Calculated properties

Task: estimate the HSEsol result for ZrSi [#216] (remark: doubtful: it includes the strain energy of another functional's geometry).
Answer: energy relative to the Cmcm structure 1537 meV/atom

Q: What does r²SCAN give for Ga5PBi3Sb [#160]?
A: The density of states within about 0.2 eV of the Fermi level is 0.074 states/eV per atom.

Q: What does LAK give for Cu2CdGeSSe3 [#8] (remark: doubtful: it includes the strain energy of another functional's geometry)?
A: The formation energy is -0.48 eV/atom.

Q: What does r²SCAN give for Pd3Au [#139] (at 2 gigapascals)?
A: The volume is 15.4 Å³/atom.

Q: What does r²SCAN give for TaZr3CN3 [P4mm]?
A: The volume is 11.9 Å³/atom.

Task: estimate the TASK result for chalcopyrite MgSiP2.
Answer: theoretical smallest direct gap 2.156 eV
Measurements on MgSiP2 (I-42d) find a band gap of 2.34 eV (chalcopyrite, UV-vis-NIR transmittance).

Q: What does PBEsol give for Hf2Pd3Ag [P4mm] (-0.5% uniaxial strain along [001])?
A: The density of states within about 0.2 eV of the Fermi level is 0.373 states/eV per atom, the energy relative to the unstrained cell is 0.246 meV/atom and the uniaxial stress, positive in tension is -1.053 GPa.

Q: What does HSE06 give for CsRb2KS2 [#115] (+3.6% [100] uniaxial strain, lateral dimensions fixed)?
A: The theoretical smallest direct gap is 2.839 eV.